Calculated properties

formula & space group & case & method & remark & result & observed \\
\hline
GeZr$_3$O$_8$ & R$\bar{3}$m, No. 166 & - & SevenNet-0 (machine-learned potential) & - & incompressibility 210 GPa & - \\
Ag$_2$NiSn & Pm, No. 6 & - & GGA-PBEsol & - & mean atomic volume 16.3 A^3/atom & - \\
Ga2GeSiO7 & Cm & - & GGA-PBE & doubtful & directional harmonic mean hole mass ⟨1/m$_h$*⟩⁻¹ 2.160 mₑ & - \\
C (carbon) & R$\bar{3}$m, No. 166 & (0001) biaxial strain, ε = +1% & rev-vdW-DF2 & - & strain energy per atom 6.288 meV/atom; direction-averaged in-plane stress σ$_{ip}$ (positive for tension) 11.58 GPa & - \\
InAlSn$_2$O$_6$ & R3, No. 146 & - & MACE-MPA-0 (machine-learned potential) & - & incompressibility 139 GPa & - \\
TiTaNbMo$_3$ & Cmm2, No. 35 & +0.75% shear deformation between [001] and [010] & DFT-LDA & - & average DOS within approximately ±0.2 eV of the Fermi level 0.894 states/eV per atom; strain energy per atom 0.281 meV/atom; shear stress 0.765 GPa & - \\
Co$_3$NiSi$_4$ & R3, No. 146 & (0001) biaxial strain, ε = -3% & GGA-PBEsol & - & (0001) out-of-plane strain 2.587 % & - \\
ZrSiC$_2$ & P3m1, No. 156 & (0001) biaxial strain, ε = +0.8% & GGA-PBEsol & - & lowest optical-branch frequency at the BZ center (negative for an imaginary mode) -28.02 cm⁻¹ & - \\
HfTe$_2$ (hafnium(IV) telluride) & P$\bar{3}$m1, No. 164 & - & GGA-PBE & - & mean atomic volume 32.6 A^3/atom & - \\
AlGa3O6 & R3 & +3% biaxial strain in the (0001) plane & GW (G₀W₀@PBE) & - & theoretical E$_g$^dir 4.170 eV & Al0.5Ga1.5O3 (alloy, monoclinic beta, C2/m): band gap = 5.15 eV (film, XPS energy loss onset) \\
Sr$_2$TiNbO$_6$ & P4/mmm, No. 123 & - & SCAN & doubtful: it includes the strain energy of another functional's geometry & E$_f$ -3.37 eV/atom & - \\
HfZrGe2O8 & I-4 & +0.75% biaxial strain in the (100) plane & GGA-PBEsol & - & strain energy per atom 1.334 meV/atom; direction-averaged in-plane stress σ$_{ip}$ (positive for tension) 2.768 GPa & - \\
CdI$_2$ (cadmium diiodide) & - & two-dimensional structure, biaxially strained in plane by -0.8% & GGA-PBE & - & theoretical E$_g$^dir 2.714 eV & - \\
Mn$_2$Pd$_3$Ag$_3$ & I4mm, No. 107 & uniaxial [001] strain of +1.5% & SevenNet-l3i5 (machine-learned potential) & - & strain energy per atom 0.817 meV/atom; uniaxial stress (tension positive) 1.121 GPa & - \\
TaHfC$_2$ & R$\bar{3}$m, No. 166 & lattice fixed to that of TaNbC$_2$ & GGA-PBEsol & - & ρ$_{0λ}$ within the basal plane 10.07 10⁻¹⁶ Ω m²; ρ × λ parallel to the c axis 9.003 10⁻¹⁶ Ω m² & - \\
hcp copper & P6$_3$/mmc, No. 194 & uniaxial [11$\bar{2}$0] strain of +3% & MACE-MPA-0 (machine-learned potential) & - & strain energy per atom 3.483 meV/atom; uniaxial stress (tension positive) 2.854 GPa & - \\
WMoP3Sb & Cm, #8 & - & WC & - & average DOS within approximately ±0.2 eV of the Fermi level 0.184 states/eV per atom & - \\
ScTe (scandium monotelluride) & Fm$\bar{3}$m, No. 225 & - & GGA-PBEsol & - & E$_f$ -1.16 eV/atom & - \\
RbO4I & F-43m & - & RPBE & - & E$_f$ -0.30 eV/atom & - \\
TiGe & F-43m & - & MACE-MPA-0 (machine-learned potential) & - & mean atomic volume 25.8 A^3/atom & - \\
PtSSe & - & two-dimensional structure & HSE03 & - & theoretical bandgap 2.17 eV & - \\
RbO$_4$Cl & F$\bar{4}$3m, No. 216 & (001) biaxial strain, ε = +1.2% & GGA-PBE & - & mean atomic volume 20.3 A^3/atom & unstrained RbO4Cl (F-43m): volume = 18.65 Å³/atom (diffraction) \\
ordered AlAs$_{0.5}$Sb$_{0.5}$ & P3m1, No. 156 & - & GGA-PBE & - & incompressibility 56 GPa & - \\
Cu$_5$Al$_3$ & P$\bar{6}$m2, No. 187 & - & GGA-PBE & - & average DOS within approximately ±0.2 eV of the Fermi level 0.251 states/eV per atom & - \\
MoSeTe & P-6m2 & +1.5% shear strain between [11-20] and [0001] & r²SCAN+rVV10 & - & strain energy per atom 0.275 meV/atom; shear stress 0.250 GPa & - \\
Na$_2$HfMoO$_6$ & R3, No. 146 & - & GGA-PBEsol & doubtful & directional harmonic mean hole mass ⟨1/m$_h$*⟩⁻¹ 4.180 mₑ & - \\
Pd$_3$AlPb$_2$Br$_2$ & Imm2, No. 44 & 1.5 GPa & rev-vdW-DF2 & - & average DOS within approximately ±0.2 eV of the Fermi level 0.350 states/eV per atom & - \\
CsLiO & P63/mmc & - & optB88-vdW & - & theoretical E$_g$^dir 1.987 eV & - \\
Li$_8$PbO$_6$ (octalithium plumbate) & R$\bar{3}$, No. 148 & uniaxial [0001] strain of +0.8% & GGA-PBEsol & doubtful & directional harmonic mean hole mass ⟨1/m$_h$*⟩⁻¹ 1.516 mₑ & - \\
Pb2InPO6 & Pmm2 & - & rev-vdW-DF2 & - & density ρ 7.946 g cm⁻³; average distance from each atom to its closest neighbor 1.919 Å; length of lattice vector a 3.842 Å; lattice parameter b 7.131 Å; unit cell dimension c 5.005 Å; mean distance d$_{avg}$ of the 5 nearest atoms from the P site 1.719 Å & - \\
ordered Cd$_{0.25}$Zn$_{0.75}$S & Amm2, No. 38 & - & PW91 & - & conduction-band effective mass 0.17 mₑ & - \\
MnTe (manganese monotelluride) & P6$_3$/mmc, No. 194 & 6 GPa & GGA-PBE & doubtful & average DOS within approximately ±0.2 eV of the Fermi level 0.534 states/eV per atom & - \\